Calculations on a Ta_Y center in B6 Y1 (#221) (1 in 4) with r2SCAN (remark: doubtful: it includes the strain energy of another functional's geometry) yield a substitution energy E_sub of 4.71 eV.
Calculations on a neutral Ge vacancy in HfGeO4 (P4/nbm) (48-atom cell, from the pure elements) with WC (remark: doubtful: it includes the strain energy of another functional's geometry) yield a formation enthalpy of 11.47 eV.
With r2SCAN+D3(BJ)-ATM, we obtain for a 2D form of S4 Sn1 Te1 (#10) (2 layers) a VBM depth below vacuum of 6.13 eV.
With SevenNet-0 (machine-learned potential), we obtain for Ca2 La1 Ni8 Sr1 (#160) a polycrystalline shear modulus in the Voigt-Reuss-Hill approximation of 27.35 GPa, a Young's modulus (Voigt–Reuss–Hill average) of 74.64 GPa, an elastic stiffness coefficient c11 of 134.3 GPa, an elastic stiffness coefficient c12 of 74.78 GPa, an elastic stiffness coefficient c13 of 67.03 GPa and an elastic stiffness coefficient c33 of 140.4 GPa.
With MACE-MPA-0+D3(BJ) (machine-learned potential), we obtain for a neutral Tl_i center in Au3 O6 Tl1 (#12) (30-atom cell, from the pure elements) a formation enthalpy of 1.15 eV.
With rVV10, we obtain for Hf2 Se3 Te3 V1 (#8) a magnetic moment of 0.16 μB per atom.
With r2SCAN+D3(BJ), we obtain for a 2D form of Br3 Li1 Sn1 a VBM depth below vacuum of 6.66 eV.
With HSE06, we obtain for Ag1 In1 Mg2 Se4 (#8) a calculated E_gap of 1.14 eV.
Calculations on the Pd4 Ru1 Sc5 (110) surface (#123) (9.1 Å film) with HSE06 yield a calculated E_gap of 0.00 eV.
With LDA, we obtain for the (101) surface of Ag2CdI4 (I-42m) (17.0 Å film) (remark: doubtful: it includes the strain energy of another functional's geometry) a surface energy per unit area of 0.16 J/m².
With LDA, we obtain for tetragonal PbTiO3 a calculated largest spacing between adjacent energy levels near the Fermi level of 1.658 eV and a calculated energy of the lowest unoccupied state relative to the highest occupied state of 1.658 eV.
With HSE06, we obtain for a thin film exposing the (100) face of Fe5 Pd2 Pt5 (about 12 Å thick (on the ordered crystal's own axes), with Mn for the outermost Fe) a density of states N(E) averaged over approximately EF ± 0.2 eV of 0.436 states/eV per atom, a DOS spin polarization near EF of -35.09 % and a largest atomic spin magnetic moment of 4.355 μB.
Calculations on B3 N2 P1 (#21) with DD-r2SCANH yield a calculated largest spacing between adjacent energy levels near the Fermi level of 2.687 eV and a calculated energy of the lowest unoccupied state relative to the highest occupied state of 2.687 eV.
Calculations on CaAlSiO4F (C2/c) with HSE06 yield a lattice parameter a of 6.460 Å, a lattice constant b of 8.497 Å, a cell length c of 6.958 Å, a crystal density of 3.419 g cm⁻³, an average nearest-neighbor distance of 1.764 Å and a cell angle beta (conventional cell) of 115.0 deg. Experimentally, CaAlSiO4F (C2/c) has a = 6.435 Å (single crystal, single-crystal synchrotron XRD, on the paper's own axes).
Calculations on La6 P5 S1 (#12) with MACE-MPA-0 (machine-learned potential) yield a V/N of 27.4 Å³ per atom.
With MACE-MPA-0+D3(BJ) (machine-learned potential), we obtain for Ca1 Mg1 P2 Se1 Te5 (#1) a polycrystalline shear modulus in the Voigt-Reuss-Hill approximation of 12.18 GPa, a Young's modulus (Voigt–Reuss–Hill average) of 31.12 GPa, a largest normal-mode wavenumber at the simulation cell's Brillouin-zone center of 424.0 cm-1, an energy relative to the composition-weighted average of CaMgP2Se6 and CaMgP2Te6 in their R3 forms of 2.382 meV/atom and a ν (Hill average) of 0.278.